First-principles data

r²SCAN gives a sheet of HfSnS4 a VBM depth below vacuum of 6.9 eV.
PBEsol predicts that CdF2 [P3121] has a mean atomic volume of 13 A^3/atom. When CdF2 (Fm-3m) is measured, the volume is 13.03 Å³/atom (diffraction).
PET-OMat-S (machine-learned potential) gives ordered W0.5Mo0.5O3 [No. 35] (started as Cmm2 (form 2)) (remark: doubtful: a label or description may not fit the structure that was computed) a total energy difference per atom relative to orthorhombic Cmm2 (form 1) of -0.090 meV/atom.
vdW-DF-cx predicts that ordered K0.5Na0.5AlTe2 [No. 97] (remark: doubtful) has a directional harmonic mean hole mass ⟨1/mh*⟩⁻¹ of 0.539 m0.
LDA predicts that O5V2 [No. 51] (on the lattice of Ta2O5) has a mean density of states in a window of roughly ±0.4 eV centred on EF of 0.222 states/eV per atom.
LDA gives ordered Ga0.2Al0.8As [No. 44] (-0.5% uniaxial strain along [001]) a mean atomic volume of 22 A^3/atom.
r²SCAN gives ordered Zr1.5Ti0.5O3Se [No. 6] (at 6 GPa) a mean atomic volume of 14 A^3/atom.
PBEsol gives N2VZr [No. 166] a mean density of states in a window of roughly ±0.2 eV centred on EF of 0.485 states/eV per atom and a Fermi velocity averaged over the Fermi surface of 4.501 10⁵ m/s.
r²SCAN predicts that CuNbO3 [No. 9] (remark: doubtful) has a directional harmonic mean hole mass ⟨1/mh*⟩⁻¹ of 3.315 m0.
PBEsol predicts that LuO14Sc5Ta2 [No. 5] has a lattice constant a of 10.01 Å, a b-axis lattice constant of 7.139 Å, a length of lattice vector c of 7.155 Å, a mass per unit volume of 6.403 g/cm³, an average distance from each atom to its closest neighbor of 2.020 Å and an interaxial angle β in the conventional cell of 90.52 °.
PBE predicts that CdN2Sn [No. 115] has a mean atomic volume of 16 A^3/atom.
rev-vdW-DF2 gives Ru2Cl5Br [Amm2] (+3% biaxial strain in the (001) plane, other dimensions held) a mean density of states in a window of roughly ±0.2 eV centred on EF of 0.843 states/eV per atom and a mean in-plane normal stress in the tension-positive convention of 1.900 GPa.